Calculated properties

Crystal & Symmetry & System & Theory & Result & lab value \\
\hline
HgI$_2$ & - & two-dimensional (2D) nanosheet & PBEsol & lattice constant a 4.378 Å; mean distance to the nearest neighbour 2.815 Å; height between the outermost atoms 3.542 Å & - \\
MoPt2-type VNi$_2$ & - & +4.5% uniaxial strain along [100] & PBEsol & lattice constant a 2.610 Å; lattice constant b 3.390 Å; lattice constant c 7.540 Å; density 8.382 g/cm³; mean distance to the nearest neighbour 2.481 Å; shortest distance from V to its first shell of neighbours 2.481 Å & VNi2 (Immm): a = 2.559, b = 3.549, c = 7.641 Å (diffraction, on the paper's own axes) \\
SbB$_3$N$_4$ & Imm2, No. 44 & at 3 GPa & rVV10 & lattice constant a 2.639 Å; lattice constant b 12.20 Å; lattice constant c 6.194 Å; density 3.501 g/cm³; mean distance to the nearest neighbour 1.482 Å & - \\
Nb$_3$Mo$_3$C$_4$ & P4mm, No. 99 & at 5 GPa & r²SCAN & lattice constant a 3.115 Å; lattice constant c 12.46 Å; density 8.444 g/cm³; mean distance to the nearest neighbour 2.096 Å; shortest distance from C to its first shell of neighbours 2.042 Å; longest distance from C to its first shell of neighbours 2.204 Å & - \\